DFT results

cubic lanthanum aluminium oxide [Pm-3m] (-1% biaxial strain parallel to (001)) was studied in GGA-PBE (remark: without LO-TO splitting), where its ω_max(Γ) equals 681 1/cm.

BeCd2HgSe4 [Pmm2] was studied in LDA (remark: doubtful; without LO-TO splitting), where its ω_max(Γ) equals 492 1/cm.

GaAl2PAs2 [P3m1] was studied in GGA-PBEsol (remark: without LO-TO splitting), where its ω_max(Γ) equals 420 1/cm.

Within SevenNet-l3i5+D3(BJ) (machine-learned potential), ordered ScGa0.5Al0.5S3 [Cm] (remark: without LO-TO splitting) is found to have an ω_max(Γ) of 405 1/cm.

KMgBi [P4/nmm] (+1.5% shear strain between [100] and [001]) was studied in PET-OMAD-S (machine-learned potential) (remark: without LO-TO splitting), where its ω_max(Γ) equals 240 1/cm.

Zn2SeTe [P3m1] was studied in PET-OMat-S+D3(BJ) (machine-learned potential) (remark: without LO-TO splitting), where its ω_max(Γ) equals 212 1/cm.

lanthanum oxyselenide (La2O2Se) [P-3m1] was studied in PET-OMat-S (machine-learned potential) (remark: without LO-TO splitting), where its ω_max(Γ) equals 376 1/cm.

Within SevenNet-l3i5 (machine-learned potential), BiYO2Te [I4mm] (remark: without LO-TO splitting) is found to have an ω_max(Γ) of 419 1/cm.

Within GGA-PBEsol, BaPd2Sb2 [P4/mmm] (-1% biaxial strain in the (001) plane) (remark: without LO-TO splitting) is found to have an ω_max(Γ) of 195 1/cm.

BaCl2 [P-62m] was studied in SevenNet-l3i5+D3(BJ) (machine-learned potential) (remark: without LO-TO splitting), where its ω_max(Γ) equals 218 1/cm.

ordered In0.5Al0.5N [P3m1] was studied in PET-OMAD-S (machine-learned potential) (remark: without LO-TO splitting), where its ω_max(Γ) equals 702 1/cm.

Within SevenNet-0 (machine-learned potential), LaSnRuTiO6 [F-43m] (remark: without LO-TO splitting) is found to have an ω_max(Γ) of 738 1/cm.

Within r²SCAN, sulvanite Cu3NbSe4 [P-43m] (remark: without LO-TO splitting) is found to have an ω_max(Γ) of 316 1/cm.

Within MACE-MPA-0 (machine-learned potential), CoIrGeSi [Pmn21] (remark: doubtful: it relaxed to a cell whose proportions differ from the given one's by over 8%; without LO-TO splitting) is found to have an ω_max(Γ) of 433 1/cm.

B2 cobalt monoaluminide [Pm-3m] was studied in rSCAN (remark: without LO-TO splitting), where its ω_max(Γ) equals 346 1/cm.

Within GGA-PBEsol, aluminium arsenide (AlAs) [P6_3mc] (using the AlP cell parameters) (remark: without LO-TO splitting) is found to have an ω_max(Γ) of 407 1/cm. Experimentally, unstrained AlAs (zinc blende, F-43m) has a highest zone-centre phonon of 363 cm⁻¹ (Raman).

Within RPBE, ordered Al0.5Ga0.5P [P3m1] (remark: without LO-TO splitting) is found to have an ω_max(Γ) of 417 1/cm.

Within GGA-PBE, cubic K2SiF6 [Fm-3m] (remark: without LO-TO splitting) is found to have an ω_max(Γ) of 692 1/cm. Experiment gives it a highest zone-centre phonon of 722 cm⁻¹ (cubic, powder, infrared and INS).

Within RPBE+D3, ordered In0.5Al0.5Sb [P-4m2] (-2.25% biaxial strain parallel to (001)) (remark: without LO-TO splitting) is found to have an ω_max(Γ) of 318 1/cm.

Within GGA-PBEsol, alpha-nickel sulphide [P6_3/mmc] (+1.2% biaxial strain parallel to (11-20)) (remark: without LO-TO splitting) is found to have an ω_max(Γ) of 285 1/cm. Experimentally, unstrained NiS (R3m) has a highest zone-centre phonon of 370 cm⁻¹ (Raman).

Within GGA-PBE, β-brass (CuZn) [Pm-3m] (remark: without LO-TO splitting) is found to have an ω_max(Γ) of 196 1/cm.

AlBN2 [P3m1] (-4.5% biaxial strain parallel to (0001)) was studied in GGA-PBE (remark: without LO-TO splitting), where its ω_max(Γ) equals 1162 1/cm.

Within r²SCAN, Li3Ag [Fm-3m] (+2.4% biaxial strain parallel to (001)) (remark: without LO-TO splitting) is found to have an ω_max(Γ) of 363 1/cm.

Within GGA-PBEsol, Ti2PdNiSi4 [Pm] (remark: without LO-TO splitting) is found to have an ω_max(Γ) of 464 1/cm.

Within PBE+D3(BJ), diphosphorus triselenide (P2Se3) [P2_1/c] (remark: without LO-TO splitting) is found to have an ω_max(Γ) of 363 1/cm.

An atomically thin sheet of carbon (C) (+4.8% in-plane uniaxial strain perpendicular to the shortest lattice vector, other dimensions fixed) was studied in SCC-DFTB+LJ (tight binding) (remark: without LO-TO splitting), where its ω_max(Γ) equals 1643 1/cm.

ordered Ga0.5Al0.5Sb [R3m] (ε_[0001] = -0.75%, uniaxial) was studied in LDA (remark: without LO-TO splitting), where its ω_max(Γ) equals 328 1/cm.

Within r²SCAN, RuNi [P4/mmm] (using the RuIr cell parameters) (remark: doubtful; without LO-TO splitting) is found to have an ω_max(Γ) of 150 1/cm.

tetragonal lanthanum carbide [I4/mmm] was studied in PET-OMAD-S (machine-learned potential) (remark: without LO-TO splitting), where its ω_max(Γ) equals 1612 1/cm.

NaCl-type thulium monophosphide was studied in PET-OMat-S (machine-learned potential) (remark: without LO-TO splitting), where its ω_max(Γ) equals 214 1/cm.

An atomically thin sheet of hafnium(IV) sulfide (HfS2) (in-plane uniaxial ε = +0.75%, ⊥ shortest lattice translation) was studied in MACE-MPA-0 (machine-learned potential) (remark: without LO-TO splitting), where its ω_max(Γ) equals 323 1/cm.

Within rSCAN, thallium lead triiodide (TlPbI3) [Pm-3m] (remark: without LO-TO splitting) is found to have an ω_max(Γ) of 91 1/cm.